Simulation summary

Ca4N2BrI(11-20) surface (R-3m, #166), 7.4 Å thick film by rev-vdW-DF2 (remark: doubtful: it includes the strain energy of another functional's geometry) => E_surf 0.84 J/m²
Sc7NiI12 (R-3), neutral Sc vacancy (10-fold site), 40-atom cell by HISS => theoretical energy gap between occupied and unoccupied states 1.184 eV, total magnetic moment per cell 1 μB, largest atomic spin magnetic moment 0.781 μB
Ge5Si7C4 (P1, #1), neutral silicon vacancy defect (v_Si) (site 1 of 7), 32-atom host supercell by DFT (r2SCAN) => average DOS within approximately ±0.4 eV of the Fermi level 0.139 states/eV per atom
In6AlP2As5 (R3m, #160) by DFT-PBEsol => polycrystalline shear modulus in the Voigt-Reuss-Hill approximation 29.16 GPa, Hill Young's modulus E_H 75.36 GPa, elastic constant C11 105.2 GPa, elastic constant C12 41.27 GPa, elastic constant C13 34.28 GPa
HgZnSSe (Pm), (010) surface, 6.0 Å film by PET-MAD-S 1.6 (machine-learned potential) => E_surf 0.31 J/m²
Zr3InC(100) surface (C2/m, #12), 9.7 Å thick film by SG4 => theoretical E_g 0.00 eV
HgZn3Se3Te (Pm, #6) by hybrid DFT (HSE06) => ΔE_f -0.65 eV per atom
Au5CuBi (P4/mmm, #123), substitutional germanium impurity at the bismuth site (Ge_Bi), substituted fraction x = 1/4 by PET-OMat-S (machine-learned potential) => substitutional energy 0.45 eV
ScPdIn2(110) surface (C2/m, #12), 11.2 Å thick film by r²SCAN+D3(BJ) => average DOS within approximately ±0.2 eV of the Fermi level 0.652 states/eV per atom
CaNiO3(100) surface (I4/mcm, #140), 10.1 Å thick film by CHGNet 0.3.0 (machine-learned potential) => E_surf 0.71 J/m²
LaIrPtSi2 (P4/nmm, #129) by DFT (r2SCAN) => unit-cell edge length a 4.220 Å, lattice parameter c 10.03 Å, density 10.83 g cm⁻³, average nearest-neighbour interatomic distance 2.604 Å, shortest interatomic distance d_min 2.449 Å
Co2FeAl (Fm-3m, #225) by DFT (r2SCAN) => average DOS within approximately ±0.4 eV of the Fermi level 0.342 states/eV per atom, spin polarization ratio near the Fermi energy 9.44 %, largest atomic spin magnetic moment 2.906 μB [experimental value: CoFe0.5Al0.5 (Pm-3m): ordered moment 2.68 μB (film, 10 nm, for Fe, 300 K, XMCD sum rules)]
ScPd6Sb (P4/mmm, #123), substitutional gallium impurity at the antimony site (Ga_Sb), substituted fraction x = 1/4 by DFT (r2SCAN) => average DOS within approximately ±0.4 eV of the Fermi level 0.409 states/eV per atom
α-elemental iron(110) surface, 9.9 Å thick film by DFT (LDA) => magnetization M 2.11 μB per atom
AgNCO (R-3, #148) by OFR2 => theoretical widest DOS gap near the Fermi level E_F 2.909 eV, theoretical energy gap between occupied and unoccupied states 2.909 eV
CuAl2-type AgIn2, substitutional lithium impurity at the indium site (Li_In), substituted fraction x = 1/16 by DFT (r2SCAN) => average DOS within approximately ±0.4 eV of the Fermi level 0.367 states/eV per atom
AuAg2S2 (I4/mmm, #139) by hybrid DFT (HSE06) => theoretical E_g 0.00 eV
AlGaS2I2 (Pc) by r²SCAN+D3(BJ) => density 3.878 g cm⁻³, average nearest-neighbour interatomic distance 2.352 Å, unit-cell edge length a 6.403 Å, b 9.046 Å, lattice parameter c 6.405 Å, interaxial angle β in the conventional cell 106.8 deg
Ta3Nb4N7 (Amm2), C substituting for N (site 1 of 7), 14.3% C by DFT (r2SCAN) => average DOS within approximately ±0.4 eV of the Fermi level 0.259 states/eV per atom
Rh4Ni (Immm, #71) by MS0 => theoretical E_g 0.00 eV
Ba2CuAgF12 (C2/m) by PBEsol+DMFT => theoretical E_g 0.46 eV
CaMgSb2(100) surface (Pmmn, #59), 4.4 Å thick film by hybrid DFT (HSE06) => VBM depth below vacuum 4.62 eV
Cd4TeSe2S (Cm, #8) by SevenNet-l3i5 (machine-learned potential) => ΔE_f -0.57 eV per atom
Pb3Cd2S5 (C2/m), Ga substituting for Pb (site 1 of 2), 1 in 9 by hybrid DFT (HSE06) => theoretical widest DOS gap near the Fermi level E_F 1.050 eV, theoretical energy gap between occupied and unoccupied states 0.000 eV